Computed values

Experimentally, unstrained ZnO (zincite, P63mc) has an electron mobility of 200 cm²/(V s) (lattice mobility).
Task: estimate the PBEsol on HSE06 bands + spin-orbit coupling result for zinc-blende ZnO (under biaxial strain of +1% in the (001) plane).
Answer: orientation-averaged electron mobility at 300 K 314.3 cm²/Vs, average electron mobility in the strained plane at 300 K 313.5 cm²/Vs and mobility of electrons along the normal to the strained plane at T = 300 K 315.9 cm²/Vs

Task: estimate the DFT-LDA result for antiperovskite Ti3InC (Pm-3m).
Answer: density of states N(E) averaged over approximately EF ± 0.2 eV 0.673 states/eV per atom

Q: What does LDA (VWN) give for SnSb (I4mm)?
A: The density of states N(E) averaged over approximately EF ± 0.2 eV is 0.353 states/eV per atom and the average vF is 12.31 10⁵ m/s.

Task: estimate the DFT-LDA result for GaAl2AsSb2 (Cm).
Answer: mean atomic volume 26.1 Å³ per atom

Measurements on unstrained C (graphite, P63/mmc) find a = 2.46, c = 6.69 Å (293 K). Measurements on unstrained C (hexagonal diamond (lonsdaleite, 2H), P63/mmc) find a density of 3.52 g/cm³ (theoretical density from lattice constants).
Task: estimate the rev-vdW-DF2 result for graphite (C) (P6_3/mmc) (-1.5% uniaxial deformation along [11-20]).
Answer: lattice constant c 6.592 Å, crystallographic density Dx 2.322 g cm⁻³, mean nearest-neighbour distance 1.412 Å, minimum first-shell distance around C 1.412 Å, distance from C to its farthest first-shell neighbor 1.426 Å and average transverse strain 0.097 %

Task: estimate the r2SCAN meta-GGA result for TiCuAl2 (P-6m2).
Answer: lowest zone-center optical phonon frequency (negative if imaginary) 128.2 cm⁻¹, c-axis resistivity due to electron-phonon scattering at 300 K 88.79 μΩ cm and electron mean free path λ (300 K) 9.793 nm

Task: estimate the GGA-PBEsol result for HfNbC2 (P4/mmm) (1/1 SL).
Answer: basal-plane resistivity due to electron-phonon scattering at 300 K 21.51 μΩ cm, c-axis resistivity due to electron-phonon scattering at 300 K 14.53 μΩ cm, total EPC strength λ 0.609 and electron mean free path λ (300 K) 5.973 nm

Measurements on ZnSiO3 (R-3) find a bulk modulus of 216 GPa (powder, static compression to 12 GPa).
Q: What does PET-OMAD-S (machine-learned potential) give for ilmenite-type ZnSiO3?
A: The bulk modulus K is 201 GPa.